Simulation summary

1. VSn3S6Se2 (P2/m), -1.6% biaxial strain in the (001) plane: LDA magnetic moment 0.06 μB per atom
2. CaMnPb (#44): PBE magnetic moment 0.00 μB per atom
3. vanadium(IV) oxide(B), biaxially strained by +1.6% in the (001) plane: HSEsol magnetic moment 0.33 μB per atom
4. bcc Fe (Im-3m), +2% biaxial strain in the (001) plane: PBEsol magnetic moment 2.20 μB per atom; vs expt.: unstrained Fe (bcc, Im-3m): saturation moment per atom = 2.2 μB (0 K)
5. B4CoFe3 (#6), biaxially strained by -1.2% in the (010) plane: PBEsol magnetic moment 0.41 μB per atom
6. CoMnPd2 (#47), in the MnCoNi2 lattice: PBEsol magnetic moment 0.00 μB per atom
7. Fe3NiO4 (#47), biaxially strained by +2% in the (001) plane: PBEsol (remark: doubtful) magnetic moment 1.55 μB per atom
8. HfCrTiN3 (Imm2): PBEsol magnetic moment 0.32 μB per atom
9. Ge4Mn3Ni9 (#123): PBE magnetic moment 0.76 μB per atom
10. AuCoF3 (R-3c): r2SCAN magnetic moment 0.60 μB per atom
11. InN4V3 (#221): PBE (remark: not the ground state) magnetic moment 0.50 μB per atom
12. CrNaSe2 (#12), under 2 GPa: PBEsol (remark: not the ground state) magnetic moment 0.00 μB per atom; vs expt.: CrNaSe2 (R-3m) at ambient pressure: saturation moment per atom = 0.75 μB (single crystal, in a saturating field, 2 K, SQUID magnetometry)
13. honeycomb sodium iridate: LDA magnetic moment 0.01 μB per atom
14. manganese diboride (#191): optB88-vdW (remark: not the ground state) magnetic moment 0.60 μB per atom; vs expt.: saturation moment per atom = 0.0833 μB (AlB2 type, bulk magnetic measurements)
15. B2CoFe (#31), -3% strain applied along the [010] axis: PBEsol magnetic moment 0.25 μB per atom
16. Al2GaGdO6 (#146), in the InGaAl2O6 lattice: PBE magnetic moment 0.70 μB per atom
17. copper difluoride, atomically thin sheet, biaxially strained in plane by +1.2%: PBE magnetic moment 0.33 μB per atom
18. L12 Fe3Ni (Pm-3m), -2.4% biaxial strain in the (111) plane: PBE magnetic moment 1.35 μB per atom
19. AgP2VSe6 (C2): rSCAN magnetic moment 0.20 μB per atom; vs expt.: saturation moment per atom = 0.15 μB (isothermal magnetization)
20. BaCa3F16Mn4 (#8): PBE+U magnetic moment 0.00 μB per atom
21. Fe2Pt3Ni3 (P4mm), +2% biaxial strain in the (001) plane, other dimensions held: PBE magnetic moment 1.18 μB per atom
22. ThMnSe3 (Cmcm): PBEsol (remark: not the ground state) magnetic moment 0.96 μB per atom
23. half-Heusler NiSbV: r2SCAN magnetic moment 0.67 μB per atom
24. Br3Cl3OsTl2 (#42): PBEsol magnetic moment 0.22 μB per atom
25. IrCoAgAl (F-43m), on the lattice of IrCoNiAl: PBE magnetic moment 0.27 μB per atom
26. CoFe2Ni (#65): revPBE magnetic moment 1.85 μB per atom
27. Mn2O5Sb2 (#164): rev-vdW-DF2 magnetic moment 1.11 μB per atom
28. NbO6Pb2Ru (#87): r2SCAN magnetic moment 0.10 μB per atom
29. Fe2Ni9Pt (#123): SCAN magnetic moment 1.08 μB per atom
30. ReO3-type titanous fluoride: SCAN magnetic moment 0.25 μB per atom
31. cubic CaRuO3 (Pm-3m): PBE (remark: doubtful) magnetic moment 0.37 μB per atom
32. As2Cl2SnV (#10), under 0.5 GPa: LDA magnetic moment 0.08 μB per atom